DFT results

[MACE-MPA-0 (machine-learned potential)] WZr2SiO8 (R3m), ε_[0001] = +0.75%, uniaxial: volume = 26.4 Å3/atom
[MACE-MPA-0 (machine-learned potential)] NbLaO4 (Pmc2_1): volume = 14.3 Å3/atom [measured: NbLaO4 (C2/c): volume 13.85 Å³/atom (diffraction)]
[PBE+D3(BJ)] TiTaSe4 (P-6m2): volume = 21.3 Å3/atom
[GGA-PBE] CaKBr2I (Pmma): volume = 40.7 Å3/atom
[GGA-PBE] SiZrO4 (I-4m2), under biaxial strain of -3.6% in the (001) plane: volume = 11.3 Å3/atom [measured: unstrained SiZrO4 (I41/amd): volume 10.95 Å³/atom (diffraction)]
[GGA-PBEsol] L10 FePt, at p = 1.5 GPa: volume = 13.5 Å3/atom [measured: FePt (P4/mmm) at ambient pressure: volume 13.70 Å³/atom (diffraction)]
[r²SCAN] Sn2Pd3Ag3 (P-6m2): volume = 17.3 Å3/atom
[GFN1-xTB (tight binding)] Al2GaInP4 (P3m1), P3m1 chemical order, 10% hetero-pairs: volume = 22.8 Å3/atom
[MACE-MPA-0+D3(BJ) (machine-learned potential)] Sn2HfO6 (I4/mmm): volume = 10.8 Å3/atom
[SevenNet-l3i5+D3(BJ) (machine-learned potential)] GaInPAs (Pmm2): volume = 24.1 Å3/atom
[PET-OMAD-S (machine-learned potential)] Zn4GeSi3N8 (P-4), under biaxial strain of +0.8% in the (110) plane: volume = 10.6 Å3/atom
[GGA-PBE] Zr7Co6 (R-3m): volume = 16.3 Å3/atom
[PBE+D3] rock-salt KBr, at p = 3 GPa: volume = 32.2 Å3/atom [measured: KBr (Fm-3m) at ambient pressure: volume 35.94 Å³/atom (diffraction)]
[PET-OMat-S (machine-learned potential)] GaInAsSb (R3m), under biaxial strain of +1.5% in the (0001) plane: volume = 30.5 Å3/atom
[PET-MAD-S 1.6 (machine-learned potential)] Sr2PbTi3O9 (P4/mmm), -0.5% biaxial strain in the (001) plane: volume = 11.9 Å3/atom
[MACE-MPA-0 (machine-learned potential)] Ni7CoSi4 (P-3m1), at p = 5 GPa: volume = 10.6 Å3/atom
[LDA] GaCuSeTe (P-3m1): volume = 24.1 Å3/atom
[GGA-PBE] Fe3CoB4 (Pm): volume = 7.9 Å3/atom
[optB88-vdW] TiS2 (P-3m1): volume = 19.6 Å3/atom [measured: volume 19.14 Å³/atom (diffraction)]
[r²SCAN] ordered Cd0.5Zn0.5Se (Cm): volume = 25.7 Å3/atom
[GGA-PBE] ordered MgS0.5Te0.5 (R3m): volume = 28.3 Å3/atom
[GGA-PBE] Sn2RuPdLa (I-4m2), ε_[001] = -1.6%, uniaxial: volume = 22.8 Å3/atom
[vdW-DF-C09] InCuAgIr (Pmmm), under biaxial strain of -1.5% in the (001) plane: volume = 15.4 Å3/atom
[PBE+D3(BJ)] Ga2SSe2 (P3m1), at p = 3 GPa: volume = 19.5 Å3/atom
[GGA-PBEsol] ZrHf5N6 (C2/m), under biaxial strain of -2% in the (001) plane: volume = 11.1 Å3/atom
[LDA] Si2CN (R-3m): volume = 8.6 Å3/atom
[PET-OMat-S (machine-learned potential)] NiRu7 (Im-3m): volume = 13.9 Å3/atom
[GGA-PBE] anatase TiO2, under biaxial strain of -3% in the (001) plane: volume = 11.5 Å3/atom [measured: unstrained TiO2 (I41/amd): volume 11.17 Å³/atom (diffraction)]
[GGA-PBE] InCu2ScO4 (P-3m1): volume = 13.8 Å3/atom
[revPBE] In3Li (P6_3/mmc): volume = 25.3 Å3/atom
[SevenNet-l3i5 (machine-learned potential)] CrMoN2 (P-3m1), P-3m1 order with 25% unlike pairs (remark: doubtful: the cells may differ in a second way, such as a distortion that only some of them made, so their differences needn't come from the stated change): volume = 9.5 Å3/atom
[MACE-MPA-0 (machine-learned potential)] Sn2TiHfO8 (P3m1), ε_[0001] = +1%, uniaxial: volume = 28.9 Å3/atom